Calculated properties

r²SCAN+D4 gives YSbSe3 (space group P21/m) a bulk modulus B$_{0}$ of 29 GPa.

r²SCAN, against HSE06's band edges gives a tin-on-phosphorus substitution in beta-ZnP$_{2}$ (space group P2$_{1}$/c, no. 14) a donor ionization energy of 0.84 eV, an acceptor ionisation energy (E$_{A}$ − E$_{V}$) of 1.19 eV and an ionization energy of the deepest defect level, measured from the nearer band edge of 0.60 eV.

r²SCAN gives orthorhombic Ni$_{5}$Si(151) (space group Cmmm, no. 65) an electron work function of 4.8 eV.

r²SCAN gives Fe7Pt (space group Im-3m) a magnetization M of 2.5 μB/atom.

r²SCAN+rVV10 gives cubic PdCd$_{6}$O$_{8}$ (space group Fm$\bar{3}$m, no. 225) an elastic shear modulus of 51 GPa and a Young's modulus of 136 GPa.

r²SCAN predicts that Pt2TmSi(101) (space group Pnma) has a surface energy per unit area of 1.5 J/m².

r²SCAN gives triclinic Ga$_{2}$BaSiSe$_{6}$ (space group P1, no. 1) a mass density of 4.80 g/cm^3, an energy above the lowest-energy combination of other phases of 2 meV/atom and an E$_{coh}$ of 3.81 eV per atom. As measured, Ga2BaSiSe6 (trigonal, R3) has a density of 4.984 g/cm³ (calculated from X-ray cell).

GGA-PBEsol gives monoclinic CuHf$_{15}$Ge$_{16}$ (space group Cm, no. 8) a bulk modulus B$_{0}$ of 131 GPa.

r²SCAN predicts that monoclinic AlLa$_{2}$N$_{3}$(010) (space group C2/c, no. 15) has a surface energy per unit area of 1.0 J/m².

r²SCAN+rVV10 predicts that rhombohedral TbTlTe$_{2}$ (space group R$\bar{3}$m, no. 166) (remark: 4f moments left out) has a magnetization M of 0.0 μB/atom.

HSE06 (on a learned potential's structures, which DFT didn't relax again where its forces were small, with any size correction from that potential's own relaxations, and in HSE06's lattice) predicts that B1 SrO has a HSE06-calculated migration energy E$_{m}$ of Cu_i along the easiest route of 0.184 eV.

RPA on RPBE's orbitals, for r²SCAN's lowest face gives orthorhombic Al$_{4}$AuRu$_{3}$ (space group Pmmm, no. 47) a surface energy γ (RPA) of 2.22 J/m².

r²SCAN gives orthorhombic AlCo$_{3}$Mn$_{2}$ (space group Cmmm, no. 65) a transport spin polarization (negative if minority spins dominate) of 87 %, a smallest principal value of the plasma frequency tensor of 2.37 eV, a largest principal value of the plasma frequency tensor of 3.80 eV, a ρ × λ of 18.2 10⁻¹⁶ Ω m², a ρ$_{0λ}$ along the optimal transport axis of 14.0 10⁻¹⁶ Ω m² and a resistivity × electron MFP, worst axis of 33.3 10⁻¹⁶ Ω m².

r²SCAN predicts that triclinic Cd$_{4}$Ag$_{7}$NaGe$_{4}$S$_{16}$ (space group P1, no. 1) has an elastic shear modulus of 15 GPa and a Young's modulus of 41 GPa.

r²SCAN+rVV10 gives Ti7Sn4 (space group C2/m) (remark: the magnetic order is undecided) a magnetization M of 0.1 μB/atom.

HSE predicts that monoclinic Tb$_{2}$C$_{3}$N$_{6}$ (space group C2/m, no. 12) (remark: 4f levels left out) has a calculated band gap of 3.6 eV.

r²SCAN+rVV10, quasi-harmonic to first order predicts that tetragonal AlLa$_{2}$Sb$_{4}$ (space group P$\bar{4}$m2, no. 115) has a mean linear thermal expansion coefficient at room temperature from r2SCAN of 10.6 10⁻⁶/K, a linear thermal expansivity α averaged from 300 K to 1000 K using the r2SCAN meta-GGA of 11.0 10⁻⁶/K, a thermodynamic Gruneisen parameter γ$_{th}$ at room temperature from the r2SCAN meta-GGA of 1.33 and a constant-volume thermal pressure coefficient at room temperature from the r2SCAN functional of 1.82 MPa/K.

G₀W₀@HSE06 gives GaGe2Sb (space group I-42d) (start: HSE06) a lowest direct QP gap from one-shot GW starting from HSE06 of 0.43 eV and a minimum direct gap minus fundamental gap (G0W0 on HSE06) of 0.00 eV.

HSE predicts that monoclinic Li$_{3}$La$_{2}$B$_{3}$O$_{9}$ (space group P2$_{1}$/c, no. 14) has a calculated band gap of 6.7 eV.

RPBE predicts that monoclinic BiSn$_{3}$In(101) (space group P2$_{1}$/m, no. 11) has a surface energy per unit area of 0.2 J/m².

RPBE gives rhombohedral Sc$_{5}$SbTe$_{4}$(01$\bar{1}$2) (space group R$\bar{3}$m, no. 166) (slab: large) a DFT (RPBE) adsorption energy for H* of -0.72 eV, a DFT (RPBE) adsorption energy for S* of -2.55 eV and a DFT-RPBE ΔΔE_ads(H − S) of 1.83 eV.

r²SCAN predicts that tetragonal ZnGd$_{2}$ (space group I4/mmm, no. 139) has a bulk modulus B$_{0}$ of 49 GPa.

HSE predicts that marcasite-type RuAs$_{2}$ has a calculated minimum direct band gap of 1.55 eV and a calculated E$_{g}$ (with SOC) of 0.97 eV. Experimentally, RuAs2 (Pnnm) has a band gap of 0.8 eV (powder, 300 K, optical reflectance).

r²SCAN+rVV10 gives cubic Ga$_{2}$AgLi (space group F$\bar{4}$3m, no. 216) an atomic volume of 16 A^3/atom.

r²SCAN gives tetragonal Y$_{2}$CaGe$_{4}$O$_{12}$(201) (space group P4/nbm, no. 125) a surface energy per unit area of 1.3 J/m².

r²SCAN predicts that hexagonal Re$_{3}$YbO$_{12}$ (space group P6$_{3}$/m, no. 176) has a bulk modulus B$_{0}$ of 28 GPa.

r²SCAN gives Sc2Hf3N4 (space group P-3m1) an atomic volume of 13 A^3/atom.

r²SCAN predicts that monoclinic Mg$_{3}$TiO$_{8}$B$_{2}$ (space group P2$_{1}$/m, no. 11) has a bulk modulus B$_{0}$ of 133 GPa.

r²SCAN+rVV10 predicts that Ga2SbAs (space group I-42d) has a mass density of 5.51 g/cm^3, an energy above the lowest-energy combination of other phases of 17 meV/atom and an E$_{coh}$ of 3.29 eV per atom.

GGA-PBEsol gives tetragonal CoMo$_{4}$Ta$_{5}$ (space group P4/mmm, no. 123) an elastic shear modulus of 83 GPa and a Young's modulus of 224 GPa.

r²SCAN gives tetragonal ZnSrAsF (space group P4/nmm, no. 129) an elastic shear modulus of 34 GPa and a Young's modulus of 87 GPa.

r²SCAN+U gives orthorhombic VNb$_{3}$O$_{8}$ (space group Cmmm, no. 65) a bulk modulus B$_{0}$ of 223 GPa.